Simulation summary

compound	space group	case	theory	calculated band gap [eV]	observed
bismuth oxytelluride	R3m, no. 160	at 4 gigapascals	HSE06@PBE	0.59	-
PtCoSi4	R-3m	-	PW91	0.00	-
InGaSSe	R3m	-	r2SCAN+rVV10	1.16	-
Mo$_{3}$WS$_{6}$Se$_{2}$	Pm, no. 6	+1% uniaxial deformation along [010]	GW (G0W0@PBE)	1.24	-
thallium(I) chloride	Fm$\bar{3}$m, no. 225	-	AM05	2.36	TlCl (Pm-3m): band gap = 3.2 eV (single crystal, luminescence excitation spectra)
Cr$_{4}$TaC$_{5}$	R$\bar{3}$m, no. 166	-	DFT (PBEsol)	0.00	-
Al$_{2}$NiCo	Pm, no. 6	biaxial ε$_{∥}$ = +0.8%, (001) plane	DFT (PBEsol)	0.00	-
ScGaAl2N4	P-42m	-	HSEsol	4.29	-